LDA gives cubic Pd<sub>3</sub>In intermetallic (Pm-3m) a V/N of 15.3 Å³ per atom. r2SCAN predicts that trigonal Si<sub>2</sub>SnGe (P31m) has a V/N of 24.1 Å³ per atom. SevenNet-l3i5 (machine-learned potential) gives molybdenum (Mo) a V/N of 15.9 Å³ per atom. Experimentally, it has a volume of 15.57 Å³/atom (diffraction). PBEsol gives hexagonal cesium rubidium zinc bromide (CsRbZn<sub>2</sub>Br<sub>6</sub>) (P-6m2) a V/N of 30.2 Å³ per atom. EAM (force field) predicts that dhcp aluminium has a V/N of 16.7 Å³ per atom. In experiments on Al (Fm-3m), the volume is 16.41 Å³/atom (diffraction). GFN1-xTB (tight binding) gives monoclinic Al<sub>8</sub>P<sub>7</sub>Sb (Cm) a V/N of 21.8 Å³ per atom. PBE predicts that tetragonal molybdenum tungsten oxide (MoWO<sub>6</sub>) (P4mm) has a V/N of 14.4 Å³ per atom. PBEsol gives PtNiSi2 (P4mm) a V/N of 12.9 Å³ per atom.